{"compound": "HfTiO4", "space_group": "P-1", "method": "r²SCAN", "density [g/cm³]": 7.40, "cohesive energy [eV/atom]": 7.28, "lab value": "HfTiO4 (Pbcn): density = 7.21 g/cm³"}
{"compound": "AlNOF4", "space_group": "P21", "method": "r2SCAN+rVV10", "bulk modulus [GPa]": 47}
{"compound": "orthorhombic GaSCl", "space_group": "Pnnm", "method": "HSE06+D3", "net moment [μB/atom]": 0.00}
{"compound": "rhombohedral Zr₃B₄N", "space_group": "R3̄m", "system": "spin-orbit: if heavy", "method": "r²SCAN", "phonon-limited resistivity at 300 K along the best direction in r2SCAN, with any correction for spin-orbit coupling [μΩ cm]": 13.23, "ratio of the highest to the lowest resistivity by direction in r2SCAN, with any correction for spin-orbit coupling": 1.05, "phonon-limited resistivity at 77 K by Ziman's formula in r2SCAN, with any correction for spin-orbit coupling [μΩ cm]": 0.84, "rise of the phonon-limited resistivity with temperature at 300 K in r2SCAN, with any correction for spin-orbit coupling [% per K]": 0.479, "Drude lifetime of the electrons at 300 K [fs]": 14.9, "plasma energy in r2SCAN [eV]": 4.90}
{"compound": "orthorhombic In₂CdGeN₄", "space_group": "Pmn2₁", "method": "DD-r2SCANH with spin-orbit coupling", "calculated band gap [eV]": 1.52}
{"compound": "tetragonal GeSi₁₁C₁₂", "space_group": "P4̄m2", "system": "carriers: electrons", "method": "HSE", "least vertical distance from the electrons' band to the next, near its edge, in HSE06, up to 5 eV [eV]": 0.00}
{"compound": "monoclinic VTiGdSrO₆", "space_group": "P2₁", "method": "r²SCAN", "density [g/cm³]": 6.27, "energy above competing phases [meV/atom]": 28, "cohesive energy [eV/atom]": 6.54}
{"compound": "PtInTaO6", "space_group": "P42nm", "method": "r²SCAN", "bulk modulus [GPa]": 230}
{"compound": "(100) cubic PtSiS surface", "space_group": "P2₁3", "method": "r2SCAN+D4", "surface energy [J/m2]": 1.47}
{"compound": "Co3Ni7", "space_group": "C2/m", "system": "(100) surface", "method": "r²SCAN", "surface energy [J/m2]": 2.53}
{"compound": "tetragonal MnNaAs", "space_group": "P4/nmm", "method": "r²SCAN", "volume [Å³/atom]": 20.4, "lab value": "volume = 20.87 Å³/atom (diffraction)"}
{"compound": "monoclinic Sc₂S₃", "space_group": "C2/m", "method": "r²SCAN", "volume [Å³/atom]": 21.7}